First-principles data

AlBr$_3$Cl$_6$Hg$_4$Tl$_2$ (space group No. 2) was studied in HSEsol, where its calculated band gap equals 3.48 eV.
Within DFT-r2SCAN, MgN$_2$SrZn (space group No. 164) is found to have a net moment of 0.00 μB/atom.
BeCo2O4 (space group Imma) was studied in DFT-r2SCAN, where its volume equals 8.1 Å³/atom.
Within r2SCAN+rVV10, a (010) slab of Bi$_4$F$_{10}$O$_2$ (space group No. 2) is found to have a surface energy of 0.49 J/m2.
Within r2SCANh, CaTiO$_3$ (calcium titanium trioxide) (space group No. 57) is found to have a volume of 11.1 Å³/atom. When CaTiO3 (Pnma) is measured, the volume is 11.17 Å³/atom (298 K, diffraction).
Within r2SCAN+rVV10, Bi$_3$ISr$_4$ (space group No. 229) is found to have a volume of 35.0 Å³/atom.
Within DFT-r2SCAN, B$_6$ScTiZr (space group No. 187) is found to have a net moment of 0.00 μB/atom.
Au$_6$Ba$_3$Sb$_8$Th$_3$ (space group No. 146) was studied in r2SCAN+rVV10, where its density equals 9.94 g/cm³, its energy above competing phases equals 34 meV/atom and its cohesive energy equals 4.44 eV/atom.